| crystal | space group | functional | remark | result | measured |
|---|---|---|---|---|---|
| Ca3STe2 | I4/mmm, no. 139 | PET-MAD-S 1.6 (machine-learned potential) | without LO-TO splitting | highest zone-center phonon frequency 257 cm⁻¹ | - |
| cubic titanium disulfide | Fd-3m, no. 227 | hybrid DFT (HSE06) | doubtful: it includes the strain energy of another functional's geometry | formation energy -1.4 eV per atom | TiS2 (P-3m1): formation enthalpy -407 kJ/mol (powder, thermochemical tables of Kubaschewski et al.) |
| CaZn3SeTe3 | R3m, no. 160 | DFT (r2SCAN) | - | lowest optical phonon at the zone centre (negative if imaginary) 21.19 cm⁻¹; mean electronic relative permittivity 6.540; long-wavelength refractive index (mean over directions) 2.557 | - |
| TaZr3C4 | Pm-3m | hybrid DFT (HSE06) | - | density of states within about 0.2 eV of the Fermi level 0.151 states/eV per atom | - |